First-principles data

Q: What does HSE give for Al2CTe (11-20) (R3m) (7.3 Å slab)?
A: The ionization potential (IP) is 5.1 eV.

Task: estimate the PW91 result for the (100) surface of CsO3Cl (Pmn21) (9.8 Å film).
Answer: ionization potential (IP) 5.9 eV

Q: What does PBE+D3(BJ) give for a (110) film of KCl (about 8 Å thick, with Rb for the outermost K)?
A: The ionization potential (IP) is 5.0 eV.

Q: What does r²SCAN give for ZnSiN2 (11-20) (R3m) (9.3 Å slab)?
A: The ionization potential (IP) is 5.6 eV.

Task: estimate the PBE0@PBE result for GeSi3 (11-20) (P3m1) (hydrogen-terminated film, 7.7 Å thick).
Answer: ionization potential (IP) 5.5 eV

Q: What does HSE give for TiO2-II (001) (7.3 Å slab)?
A: The ionization potential (IP) is 7.7 eV.
Experimentally, TiO2 (P42/mnm) has an ionisation energy of 7.57 eV (single crystal, (001) face, UPS work function plus XPS valence-band edge).

Q: What does PBEsol+D3(BJ) give for BaHgO2 (11-20) (R-3m) (6.3 Å slab)?
A: The ionization potential (IP) is 3.3 eV.

Task: estimate the PBE+D3(BJ) result for LaAgOS (100) (P4/nmm) (4.0 Å slab).
Answer: ionization potential (IP) 4.8 eV